Simulation summary

With WC, we obtain for NbTaCrN3 in P3m1 a net spin moment of 0.33 μ_B/atom. Calculations on Mg2GeO4 in I-42d with DFT (PBEsol) yield an ε(0) of 9.7. With DFT (PBEsol), we obtain for PdSrGe3 in I4mm a cell parameter a of 4.463 Å, a cell length c of 10.15 Å, a crystallographic density Dx of 6.765 g/cc and an average distance from each atom to its closest neighbor of 2.650 Å. In experiments on it, a = 4.468 Å (X-ray powder diffraction). With r2SCAN meta-GGA, we obtain for ordered MnRu2Sb0.25As0.75 in Pm-3m (-0.75% uniaxial strain along [001]) a DOS near EF (about ±0.4 eV) of 0.516 states/eV per atom, a spin polarization near the Fermi level of 88.29 %, a largest local magnetic moment (spin contribution) of 3.719 μB, an E(ε) − E(0) of 0.635 meV per atom and a stress along the uniaxial loading direction (positive for tension) of -1.901 GPa. Calculations on Ga2In4P5As in P3m1 (+4.5% uniaxial strain along [1-100], other dimensions held) with DFT (PBEsol) yield an E(ε) − E(0) of 16.63 meV per atom and a stress along the uniaxial loading direction (positive for tension) of 4.834 GPa. Calculations on PtSc6Se2 in P-62m (on the lattice of Sc6PtTe2) with r2SCAN meta-GGA yield an average distance from each atom to its closest neighbor of 2.889 Å and an average of the 9 shortest interatomic distances from the Se site of 3.027 Å. Calculations on Cu2ScHfSi2 in P2_1/m (+1.2% biaxial strain in the (100) plane) with SG4 yield a DOS near EF (about ±0.4 eV) of 0.449 states/eV per atom. Calculations on NbHfSi2C4 in P3m1 with PET-OMat-S (machine-learned potential) yield a c44 of 25.82 GPa, a νH of 0.348, a longitudinal wave velocity of the polycrystalline aggregate of 6.461 km/s, a polycrystalline shear wave velocity of 3.120 km/s and a Debye temperature from elastic wave velocities of 445.8 K. Calculations on C4H6N4O3Se2 in P-1 (-2.4% biaxial strain in the (100) plane, other dimensions held) with HISS (remark: doubtful) yield a hole eff. mass (directional harmonic avg.) of 3.755 mₑ. Calculations on Mn2PbSTe2 in Imm2 with PET-OMat-S (machine-learned potential) (remark: not the ground state) yield an average volume per atom of 32.6 Å³/atom. With PBEsol+D3, we obtain for ordered Ga0.75Al0.25N in Cm (remark: doubtful: it includes the strain energy of another functional's geometry) a ΔEf of -0.81 eV per atom. Calculations on vacancy-ordered double perovskite Rb2TeBr6 in Fm-3m with DFT (PBEsol) yield an average volume per atom of 34.1 Å³/atom. With DFT (PBEsol), we obtain for B6As5Sb in Cm a crystallographic density Dx of 5.419 g/cc, an average distance from each atom to its closest neighbor of 2.075 Å, a cell parameter a of 17.85 Å, a length of lattice vector b of 3.433 Å, a cell length c of 5.953 Å and a ∠(a, c) of the conventional cell of 109.4 °. With rVV10, we obtain for Pt2SnHfS8 in P2/m (-2% biaxial strain in the (001) plane) an average volume per atom of 20.9 Å³/atom. Calculations on IrRuGa2 in Fm-3m with r2SCAN meta-GGA yield a crystallographic density Dx of 13.22 g/cc, an average distance from each atom to its closest neighbor of 2.604 Å, a cell parameter a of 6.013 Å and an average of the 8 shortest interatomic distances from the Ga site of 2.604 Å. Calculations on ordered Cd0.875Hg0.125Se0.125Te0.875 in R3m with SevenNet-0 (machine-learned potential) yield a c44 of 8.71 GPa, a νH of 0.369, a longitudinal wave velocity of the polycrystalline aggregate of 2.914 km/s, a polycrystalline shear wave velocity of 1.328 km/s and a Debye temperature from elastic wave velocities of 135.4 K.